r2SCAN gives Hf2TiCoV4Ge4 (No. 38) (at 5 GPa) an atomic volume of 15.0 Å3/atom. r2SCAN+SOC gives Ta2V4CN2 (No. 5) an atomic volume of 11.5 Å3/atom. TM gives NaAl2BiO6 (No. 146) an atomic volume of 10.4 Å3/atom. OFR2 gives Au2Cu (P4/nmm) an atomic volume of 15.2 Å3/atom. PBEsol gives MgNa2SiSe4 (No. 121) an atomic volume of 27.2 Å3/atom. HSE06 gives CeSnO4 (P4/mmm) an atomic volume of 12.0 Å3/atom. HSE06 gives Ca2SnSb2 (No. 71) an atomic volume of 29.5 Å3/atom. PBEsol predicts that MgHgS2 (No. 115) (under uniaxial strain of -3% in the [100] direction) has an atomic volume of 23.7 Å3/atom. PET-MAD-S 1.6+D3(BJ) (machine-learned potential) predicts that AlBAs2 (No. 160) ((0001) in-plane biaxial strain of +1%) has an atomic volume of 18.3 Å3/atom. WC gives Zn3SSe2 (No. 156) an atomic volume of 21.3 Å3/atom. SOGGA gives HfVN2 (No. 141) (remark: not the ground state) an atomic volume of 10.0 Å3/atom. Experiment gives Ba2SnO4 (I4/mmm) a volume of 16.17 Å³/atom (diffraction). PBEsol gives K2NiF4-type Ba2SnO4 an atomic volume of 16.2 Å3/atom. PBEsol predicts that GaMoO4F (No. 129) has an atomic volume of 13.1 Å3/atom. PBEsol gives GaB2P2Sb (No. 156) an atomic volume of 16.4 Å3/atom. PBEsol predicts that Ba3Be2As4 (No. 12) has an atomic volume of 25.4 Å3/atom. Stillinger-Weber (force field) predicts that Zn2STe (No. 156) has an atomic volume of 24.3 Å3/atom.